When Pd₂SrAsP₃ (Imm2, #44) (ε_biax = +1.6% in the (010) plane) is calculated with DFT-r2SCAN, the unit-cell edge length a is 5.777 Å, the unit-cell parameter b is 6.928 Å, the length of lattice vector c is 7.236 Å, the calculated density is 5.370 g/cm³, the nearest-neighbor distance averaged over all atoms is 2.422 Å and the shortest As–X distance (X in the first shell) is 2.302 Å.

We ran HSE06+D3 on Ge₂H₆O₂S (Cmcm, #63) and found that its unit-cell edge length a is 7.820 Å, its unit-cell parameter b is 9.502 Å, its length of lattice vector c is 8.532 Å, its calculated density is 2.256 g/cm³, its nearest-neighbor distance averaged over all atoms is 1.499 Å and its shortest Ge–X distance (X in the first shell) is 1.515 Å.

We ran DFT-PBEsol on CoWZrSi₂ (I4̄m2, #119) (ε_biax = +3% in the (001) plane) and found that its unit-cell edge length a is 3.844 Å, its length of lattice vector c is 10.37 Å, its calculated density is 8.455 g/cm³, its nearest-neighbor distance averaged over all atoms is 2.471 Å, its shortest Zr–X distance (X in the first shell) is 2.951 Å and its longest Zr bond length in the first coordination shell is 2.951 Å.

When C₃H₆CrN₂O₆ (P2₁/m, #11) is calculated with r2SCAN+rVV10, the unit-cell edge length a is 7.473 Å, the unit-cell parameter b is 6.350 Å, the length of lattice vector c is 8.164 Å, the calculated density is 2.023 g/cm³, the nearest-neighbor distance averaged over all atoms is 1.194 Å and the angle β between the conventional lattice vectors a and c is 112.4 deg.

When Al₆Pt₂Mo₂Nb (Cm, #8) is calculated with DFT-r2SCAN, the unit-cell edge length a is 9.257 Å, the unit-cell parameter b is 3.768 Å, the length of lattice vector c is 10.10 Å, the calculated density is 8.219 g/cm³, the nearest-neighbor distance averaged over all atoms is 2.628 Å and the angle β between the conventional lattice vectors a and c is 106.3 deg.

When MoSr₃O₆ (C2/m, #12) (-2.25% uniaxial strain parallel to [010]) is calculated with DFT-HSE06, the unit-cell edge length a is 10.09 Å, the unit-cell parameter b is 5.764 Å, the length of lattice vector c is 6.013 Å, the calculated density is 5.156 g/cm³, the nearest-neighbor distance averaged over all atoms is 2.079 Å and the shortest Mo–X distance (X in the first shell) is 1.907 Å.

When B2AsBi (R3m) (+2% uniaxial strain along [11-20]) is calculated with DFT-r2SCAN, the unit-cell edge length a is 3.647 Å, the length of lattice vector c is 35.67 Å, the calculated density is 7.323 g/cm³, the nearest-neighbor distance averaged over all atoms is 2.158 Å, the shortest Bi–X distance (X in the first shell) is 2.280 Å and the longest Bi bond length in the first coordination shell is 2.394 Å.

When Cd4PbTe5 (R-3m) (at 4.5 GPa) is calculated with DFT-r2SCAN, the unit-cell edge length a is 4.249 Å, the length of lattice vector c is 52.23 Å, the calculated density is 7.901 g/cm³, the nearest-neighbor distance averaged over all atoms is 2.984 Å, the shortest Cd–X distance (X in the first shell) is 2.957 Å and the longest Cd bond length in the first coordination shell is 2.999 Å.

When Sn₄Mo₃ReW₄ (Amm2, #38) (ε_biax = +1.5% in the (100) plane) is calculated with DFT-r2SCAN, the unit-cell edge length a is 4.456 Å, the unit-cell parameter b is 4.566 Å, the length of lattice vector c is 22.32 Å, the calculated density is 12.31 g/cm³, the nearest-neighbor distance averaged over all atoms is 2.738 Å and the shortest Re–X distance (X in the first shell) is 2.647 Å.

When Fe2Pt3Ni2 (Cm) is calculated with DFT-PBEsol, the unit-cell edge length a is 8.700 Å, the unit-cell parameter b is 2.672 Å, the length of lattice vector c is 7.785 Å, the calculated density is 14.99 g/cm³, the nearest-neighbor distance averaged over all atoms is 2.531 Å and the angle β between the conventional lattice vectors a and c is 94.59 deg.

When wurtzstannite SnZnCu₂S₄ (ε_biax = -1.2% in the (010) plane) is calculated with DFT-HSE06, the unit-cell edge length a is 7.559 Å, the unit-cell parameter b is 6.736 Å, the length of lattice vector c is 6.254 Å, the calculated density is 4.583 g/cm³, the nearest-neighbor distance averaged over all atoms is 2.326 Å and the shortest Cu–X distance (X in the first shell) is 2.306 Å. In experiments on unstrained SnZnCu2S4 (tetragonal, I-4), the density is 4.49 g/cm³.

When Sr₃SiO (Imma, #74) (ε_biax = +0.5% in the (100) plane) is calculated with DFT-HSE06, the unit-cell edge length a is 7.092 Å, the unit-cell parameter b is 10.13 Å, the length of lattice vector c is 7.182 Å, the calculated density is 3.951 g/cm³, the nearest-neighbor distance averaged over all atoms is 2.676 Å and the shortest Si–X distance (X in the first shell) is 3.174 Å.

We ran DFT-r2SCAN on Pb₂Ir (Fm3̄m, #225) and found that its unit-cell edge length a is 6.638 Å, its calculated density is 13.77 g/cm³ and its nearest-neighbor distance averaged over all atoms is 2.874 Å.

We ran DFT-r2SCAN on CrPd3As2 (Ibam) and found that its unit-cell edge length a is 5.635 Å, its unit-cell parameter b is 12.51 Å, its length of lattice vector c is 5.361 Å, its calculated density is 9.158 g/cm³ and its nearest-neighbor distance averaged over all atoms is 2.472 Å.

When Ba2PtO2F2 (I4/mmm) (-2.4% biaxial strain in the (110) plane) is calculated with DFT-r2SCAN, the unit-cell edge length a is 4.140 Å, the length of lattice vector c is 13.81 Å, the calculated density is 7.578 g/cm³, the nearest-neighbor distance averaged over all atoms is 2.373 Å, the shortest Ba–X distance (X in the first shell) is 2.600 Å and the longest Ba bond length in the first coordination shell is 2.796 Å.

We ran HSE06+D3 on Zr₂Sn₃SSe₉ (P3m1, #156) and found that its unit-cell edge length a is 3.781 Å, its length of lattice vector c is 31.50 Å, its calculated density is 5.457 g/cm³, its nearest-neighbor distance averaged over all atoms is 2.675 Å, its shortest Zr–X distance (X in the first shell) is 2.684 Å and its longest Zr bond length in the first coordination shell is 2.686 Å.

When MoZr₂Mg (P4/mmm, #123) is calculated with DFT-r2SCAN, the unit-cell edge length a is 3.440 Å, the length of lattice vector c is 6.967 Å, the calculated density is 6.097 g/cm³, the nearest-neighbor distance averaged over all atoms is 2.934 Å, the shortest Mo–X distance (X in the first shell) is 2.871 Å and the longest Mo bond length in the first coordination shell is 2.871 Å.

When NpRh2Ge2 (I4/mmm) is calculated with DFT-PBEsol, the unit-cell edge length a is 4.048 Å, the length of lattice vector c is 10.43 Å, the calculated density is 11.43 g/cm³, the nearest-neighbor distance averaged over all atoms is 2.573 Å, the shortest Rh–X distance (X in the first shell) is 2.435 Å and the longest Rh bond length in the first coordination shell is 2.435 Å.

When Ge3Bi2Te6 (R3m) (at 0.5 GPa) is calculated with r2SCAN+rVV10, the unit-cell edge length a is 4.231 Å, the length of lattice vector c is 64.08 Å, the calculated density is 7.029 g/cm³, the nearest-neighbor distance averaged over all atoms is 2.933 Å and the Te-site bond distance averaged over the first neighbor shell is 3.051 Å. In the lab, Ge3Bi2Te6 (R3m) at ambient pressure shows a density of 7.15 g/cm³ (directly measured density). In the lab, Ge3Bi2Te6 (R3m) at ambient pressure shows a = 4.21, c = 61 Å (diffraction).

When Zn₃CoLa (Pm3̄m, #221) is calculated with DFT-r2SCAN, the unit-cell edge length a is 4.588 Å, the calculated density is 6.773 g/cm³, the nearest-neighbor distance averaged over all atoms is 2.484 Å, the shortest Zn–X distance (X in the first shell) is 2.294 Å and the longest Zn bond length in the first coordination shell is 2.294 Å.

When Sn₂InAu₆ (C2/m, #12) is calculated with DFT-PBEsol, the unit-cell edge length a is 8.583 Å, the unit-cell parameter b is 4.938 Å, the length of lattice vector c is 8.644 Å, the calculated density is 14.40 g/cm³, the nearest-neighbor distance averaged over all atoms is 2.834 Å and the angle β between the conventional lattice vectors a and c is 105.1 deg.

When Pd₉ScMg₂ (R3̄m, #166) (under 12 GPa) is calculated with DFT-r2SCAN, the unit-cell edge length a is 5.047 Å, the length of lattice vector c is 25.79 Å, the calculated density is 9.207 g/cm³, the nearest-neighbor distance averaged over all atoms is 2.632 Å, the shortest Sc–X distance (X in the first shell) is 2.914 Å and the longest Sc bond length in the first coordination shell is 2.914 Å.

When CoIr₂Y₂ (Immm, #71) (under 15 GPa) is calculated with DFT-PBEsol, the unit-cell edge length a is 3.999 Å, the unit-cell parameter b is 5.339 Å, the length of lattice vector c is 8.040 Å, the calculated density is 12.02 g/cm³ and the nearest-neighbor distance averaged over all atoms is 2.561 Å.

When Ga₂STe₂ (C2/m, #12) is calculated with r2SCAN+D3(BJ), the unit-cell edge length a is 15.15 Å, the unit-cell parameter b is 4.059 Å, the length of lattice vector c is 11.16 Å, the calculated density is 4.691 g/cm³, the nearest-neighbor distance averaged over all atoms is 2.388 Å and the angle β between the conventional lattice vectors a and c is 118.3 deg.